DFT results

| Compound | Symmetry | Case | Theory | Remark | Result | experiment |
|---|---|---|---|---|---|---|
| AuCu₅ | P6̄2m | - | HSE06 | doubtful: it includes the strain energy of another functional's geometry | formation enthalpy -0.02 eV per atom | - |
| Ti₅NbAl₂C₄ | P3m1 | - | LDA | - | density of states N(E) averaged over approximately E_F ± 0.4 eV 0.341 states/eV per atom | - |
| AuGa | Pnma | Si dopant on a Ga site (SiGa), with 12.5% silicon | TPSS | - | density of states N(E) averaged over approximately E_F ± 0.4 eV 0.270 states/eV per atom | - |
| Fe₅Si | P4/mmm | As dopant on a Si site (AsSi), 1-in-4 replacement | PBEsol | - | density of states N(E) averaged over approximately E_F ± 0.4 eV 0.968 states/eV per atom; spin polarization near the Fermi level 25.35 %; total spin moment per cell 36.87 Bohr magnetons; maximum local spin moment 2.440 Bohr magnetons | - |
| NaLaSn₂O₆ | P4/mmm | - | MACE-MPA-0 (machine-learned potential) | - | cell volume per atom 13.6 A^3/atom | - |
| In₄NP₃ | P3m1 | neutral P vacancy (VP) (site 3 of 3), 32-atom supercell | HSE06 | - | theoretical energy separation between the highest filled and lowest empty states 0.000 eV | - |
| laitakarite (Bi4Se3) | R-3m | Rh substituting for Bi (6-fold site), 1 in 16 | r2SCAN+rVV10 | - | theoretical energy separation between the highest filled and lowest empty states 0.000 eV | - |
| MgHgZn₆S₄Se₄ | Fmm2 | - | PBEsol | - | electron effective mass 0.12 m_e | - |
| ordered In₀.₅Ga₀.₅S(100) slab | P2₁/m | 12.7 Å thick film | LDA | - | ionisation energy 5.30 eV | - |
| MgRh₄Zn₂In | P4/mmm | - | r²SCAN | - | density of states N(E) averaged over approximately E_F ± 0.4 eV 0.480 states/eV per atom | - |
| Zn₂CdHg₄STe₆ | Cm | - | PBEsol | - | cell volume per atom 30.8 A^3/atom | - |
| ordered Ga₀.₂₅Al₀.₇₅Sb | Amm2 | neutral native Sb interstitial (Sbᵢ), 32 atoms per supercell, pure elements as reference | PET-OMAD-S (machine-learned potential) | - | formation energy 2.27 eV | - |
| Ta₃Pd(100) slab | Cmmm | 10.3 Å thick film | r²SCAN | - | E_surf 2.74 J m-2 | - |
| Cs2IrPdO6 | P-3m1 | neutral Cs vacancy, 30-atom cell, from the pure elements | PET-OMat-S (machine-learned potential) | not the ground state | formation energy 4.03 eV | - |
| Na2PdS2 | Cmc21 | Ca substituting for Na (7-fold site), 1 in 12 | AM05 | doubtful: it includes the strain energy of another functional's geometry | substitutional energy -1.23 eV | - |
| alpha-Cu₃V₂O₈ | - | Au dopant on a Cu site (Au(Cu)) (4-fold site), 1-in-6 replacement | r2SCAN+rVV10 | - | theoretical widest DOS gap near the Fermi level E_F 0.641 eV; theoretical energy separation between the highest filled and lowest empty states 0.000 eV | undoped Cu3V2O8 (P-1): band gap = 2.18 eV (powder, diffuse reflectance) |
| Ti₂NbC | - | slab model of the (100) surface, ca. 10 Å thick, in the ordered crystal's own setting, outermost Ti sites occupied by Hf | r²SCAN | - | WF 3.83 eV | - |
| YZr₂Ga₉ | P4/mmm | neutral interstitial C (Cᵢ), 24 atoms per supercell, pure elements as reference | r2SCAN+SOC | doubtful: it includes the strain energy of another functional's geometry | formation energy 1.88 eV | - |
| Nb₂W₅C₇ | P6̄m2 | B dopant on a C site (BC) (site 2 of 4), with 4.76% boron | r²SCAN | - | lattice constant a 2.951 Å; c 19.98 Å; average distance from the dopant site to its 6 nearest neighbors 2.236 Å; lattice volume change on a per-atom basis 0.431 % | - |
| TaReS4 | P-1 | Br substituting for S (site 3 of 4), 1 in 24 | r2SCAN+D3(BJ) | - | lattice constant a 6.465 Å; length of lattice vector b 6.590 Å; c 6.602 Å; average distance from the dopant site to its 3 nearest neighbors 2.682 Å; lattice volume change on a per-atom basis 1.173 % | - |
| LaCu6In6 | C2/m | Sn substituting for In (site 2 of 3), 1 in 12 | r²SCAN | - | substitutional energy 0.31 eV | - |
| NiAgAl₂ | Fm3̄m | - | r²SCAN | - | cell volume per atom 13.8 A^3/atom | - |
| AuInTe₂ | I4̄2m | - | r2SCAN+SOC | - | electron effective mass 0.27 m_e | - |
| Zr₆RhSn | Pm3̄ | Au dopant on a Rh site (AuRh), 1-in-4 replacement | TM | - | density of states N(E) averaged over approximately E_F ± 0.4 eV 1.092 states/eV per atom | - |